Q: What does MACE-MPA-0+D3(BJ) (machine-learned potential) give for ordered InTe0.5Se0.5 in R3m, No. 160?
A: The stiffness matrix element C44 is 7.56 GPa and the VRH Poisson's ratio is 0.294.

Q: What does MACE-MPA-0 (machine-learned potential) give for ordered In0.8Al0.2Sb in R3m, No. 160?
A: The stiffness matrix element C44 is 15.25 GPa.

Q: What does revPBE+D3(BJ) give for tin nitride (Sn3N4) in I-43d, No. 220?
A: The stiffness matrix element C44 is 31.72 GPa.

Q: What does PET-OMAD-S (machine-learned potential) give for intermetallic LaScPb in I4/mmm, No. 139?
A: The stiffness matrix element C44 is 8.15 GPa.

Q: What does PBEsol give for rock-salt YS?
A: The stiffness matrix element C44 is 24.05 GPa.
In the lab, it shows a C44 of 30 GPa.

Task: estimate the SevenNet-l3i5 (machine-learned potential) result for Li2PCl5 in I4/m, No. 87.
Answer: stiffness matrix element C44 6.88 GPa, VRH Poisson's ratio 0.300, longitudinal wave velocity of the polycrystalline aggregate 4.509 km/s, polycrystalline transverse sound velocity 2.411 km/s and θD from elastic constants 286.9 K

Task: estimate the MACE-MPA-0 (machine-learned potential) result for InGa2AlO6 in R3.
Answer: stiffness matrix element C44 73.66 GPa, VRH Poisson's ratio 0.300, longitudinal wave velocity of the polycrystalline aggregate 7.002 km/s, polycrystalline transverse sound velocity 3.745 km/s and θD from elastic constants 571.5 K

Q: What does PET-MAD-S 1.6 (machine-learned potential) give for silver indium telluride (AgInTe2) in R3m, No. 160?
A: The stiffness matrix element C44 is 5.83 GPa.

Task: estimate the PBEsol result for ordered ZnTe0.25Se0.75 in P-43m, No. 215.
Answer: stiffness matrix element C44 37.28 GPa

Q: What does LAK give for Cr in Im-3m, No. 229?
A: The stiffness matrix element C44 is 105.2 GPa, the direction-averaged Drude plasma frequency is 6.559 eV, the mean ρ0 × λ over crystal directions is 6.950 10⁻¹⁶ Ω m², the VRH Poisson's ratio is 0.283, the longitudinal wave velocity of the polycrystalline aggregate is 7.720 km/s and the polycrystalline transverse sound velocity is 4.247 km/s.
Experimentally, Cr (Im-3m) has a C44 of 101 GPa (cubic, single crystal, 298 K, adiabatic), a Poisson's ratio of 0.21 (isotropic), a longitudinal speed of sound of 6.65 km/s (isotropic) and a transverse speed of sound of 4.005 km/s (polycrystal, 293 K).

Q: What does PET-MAD-S 1.6 (machine-learned potential) give for ordered In0.375Al0.625P in P3m1, No. 156?
A: The stiffness matrix element C44 is 32.41 GPa, the VRH Poisson's ratio is 0.276, the estimated Vickers hardness (empirical correlation) is 5.970 GPa, the longitudinal wave velocity of the polycrystalline aggregate is 6.165 km/s, the polycrystalline transverse sound velocity is 3.428 km/s and the θD from elastic constants is 403.0 K.

Task: estimate the SevenNet-l3i5+D3(BJ) (machine-learned potential) result for magnesium tin oxide (MgSnO2) in I4mm, No. 107.
Answer: stiffness matrix element C44 8.05 GPa and VRH Poisson's ratio 0.348

Task: estimate the PBEsol result for barium lead oxide (BaPbO2) in R-3m, No. 166.
Answer: stiffness matrix element C44 11.91 GPa, VRH Poisson's ratio 0.344, longitudinal wave velocity of the polycrystalline aggregate 3.170 km/s, polycrystalline transverse sound velocity 1.545 km/s and θD from elastic constants 180.4 K

Task: estimate the PET-MAD-S 1.6 (machine-learned potential) result for intermetallic IrCuAl6 in P-6m2, No. 187.
Answer: stiffness matrix element C44 30.52 GPa and VRH Poisson's ratio 0.435

Q: What does optB88-vdW give for rock-salt ZrN in Fm-3m?
A: The stiffness matrix element C44 is 114.2 GPa, the VRH Poisson's ratio is 0.259, the longitudinal wave velocity of the polycrystalline aggregate is 7.931 km/s, the polycrystalline transverse sound velocity is 4.523 km/s and the θD from elastic constants is 648.8 K.
As measured, ZrN (Fm-3m) has a C44 of 138 GPa (295 K, neutron scattering), a Poisson's ratio of 0.25 and a Debye temperature of 515 K (calorimetric, heat capacity).

Q: What does PBEsol give for fcc Ca in Fm-3m?
A: The stiffness matrix element C44 is 13.69 GPa, the VRH Poisson's ratio is 0.305, the longitudinal wave velocity of the polycrystalline aggregate is 4.192 km/s, the polycrystalline transverse sound velocity is 2.219 km/s and the θD from elastic constants is 214.8 K.
Measurements on it find a C44 of 14 GPa (single crystal), a Poisson's ratio of 0.31 (polycrystal, 295 K), a longitudinal speed of sound of 4180 m/s (α (Cu type, fcc)), a transverse speed of sound of 2.49 km/s and a Debye temperature of 230 K (fcc, low-temperature value).